AM05 gives YBiSbInO6 (R3, no. 146) (under 2 GPa pressure) a theoretical minimum direct energy gap of 3.017 eV.
DFT-LDA predicts that Rb2CaMgF6 (Fm-3m) has a theoretical minimum direct energy gap of 7.166 eV.
hybrid DFT (HSE06) gives AcBr2I (Cmcm) a theoretical minimum direct energy gap of 4.034 eV.
DFT (PBEsol) predicts that NaAgHgGeSSe3 (P1) (+2% biaxial strain in the (010) plane) has a theoretical minimum direct energy gap of 0.320 eV.
When MgSe (zinc blende, F-43m) is measured, the band gap is 4.05 eV (300 K). GW (G0W0@r2SCAN) gives MgSe (magnesium selenide) (P4_2/mnm, no. 136) a theoretical minimum direct energy gap of 4.466 eV.
As measured, Mg3NSb (Pm-3m) has a smallest direct gap of 1.3 eV (film, 295 K, optical absorption onset). hybrid DFT (HSE06) gives Mg3NSb (Pm-3m) a theoretical minimum direct energy gap of 1.562 eV.
RS-DDH gives AlScN2 (P3m1, no. 156) (biaxially strained by -1% in the (11-20) plane) a theoretical minimum direct energy gap of 4.661 eV.
DFT (r2SCAN) gives GeSiN2O (Cm, no. 8) (+1.5% equibiaxial strain in (001), other strain components zero) a theoretical minimum direct energy gap of 4.106 eV.
DD-r2SCANH predicts that MgHfIrGa (F-43m) has a theoretical minimum direct energy gap of 1.710 eV.
In experiments on ThNF (R-3m), the band gap is 3.0 eV (approximate experimental value). DD-RSH-CAM predicts that ThNF (thorium nitride fluoride) (R-3m, no. 166) has a theoretical minimum direct energy gap of 4.225 eV.
Experiment gives unstrained Ca3N2 (α, anti-bixbyite, Ia-3) a band gap of 1.55 eV. SOGGA predicts that Ca3N2 (tricalcium dinitride) (P-3m1, no. 164) (biaxially strained by -2.4% in the (10-10) plane) has a theoretical minimum direct energy gap of 2.109 eV.
hybrid DFT (HSE06) predicts that ZnInScSe3 (Cmcm, no. 63) (biaxially strained by +2% in the (010) plane) has a theoretical minimum direct energy gap of 2.022 eV, a strain energy per atom of 5.146 meV atom⁻¹ and an avg. in-plane stress (+ = tension) of 1.590 GPa.